First-principles data

1. Mg3B4O in P3m1: isotropic Eliashberg theory in r²SCAN superconducting temperature by isotropic Eliashberg theory 23.0 K
2. pseudobrookite magnesium dititanate: r²SCAN (remark: without LO-TO splitting) highest zone-center phonon 792 cm⁻¹; vs lab value: highest zone-centre phonon 784 cm⁻¹ (at room temperature, by Raman spectroscopy, on a powder)
3. Al4Be3LiB4 in P-43m, spin-orbit: if heavy: isotropic Eliashberg theory in r²SCAN superconducting temperature by isotropic Eliashberg theory in r2SCAN, with any correction for spin-orbit coupling 0.0 K
4. Zn4Se5 in C2: r²SCAN+rVV10 calculated band gap 1.28 eV
5. V2SiB2O10 in C2: r²SCAN+U shear modulus 26 GPa, Young's modulus 57 GPa
6. FeWGe in F-43m: r²SCAN+rVV10 shear modulus 121 GPa, Young's modulus 311 GPa
7. BiBa4NSe in I4mm, temperature: 600, bands: hse06, carriers: holes, doping: 19: perturbation theory (r²SCAN) electronic permittivity, as AMSET was given it 7.5
8. Al2Ag5Ni in P4/mmm: r²SCAN formation energy -0.18 eV per atom
9. In3O in P-3m1, spin-orbit: if heavy: isotropic Eliashberg theory in r²SCAN superconducting temperature by isotropic Eliashberg theory 6.0 K
10. antimony telluroiodide in R-3: HSE06+D3 volume 37.9 Å³ per atom; vs lab value: SbTeI (C2/m): volume 34.63 Å³/atom (diffraction)
11. Na2Cd3SnO6 in P3112, temperature: 300: Boltzmann equation in r²SCAN mean width of the phonons, as a share of their frequency, at 300 K by the Boltzmann equation in r2SCAN 3.28 %, share of the lattice thermal conductivity that is tunnelling between modes at 300 K by the Boltzmann equation in r2SCAN 22.08 %
12. Pd8Mn in I4/mmm: r²SCAN magnetic moment 0.73 μB per atom
13. Nd2Zr3O9 in P-1: r²SCAN volume 13.1 Å³ per atom
14. NaCl-type indium monotelluride: r²SCAN+rVV10 density 6.79 g/cm³, cohesive energy 2.97 eV/atom, states at Fermi level 0.445 per eV per atom; vs lab value: InTe (tetragonal, I4/mcm): density 6.29 g/cm³
15. ReDy6O12 in P2_1/c: GGA-PBEsol formation energy -3.24 eV per atom
16. AlGaMgSiN4 in Pc: r²SCAN+rVV10 volume 10.7 Å³ per atom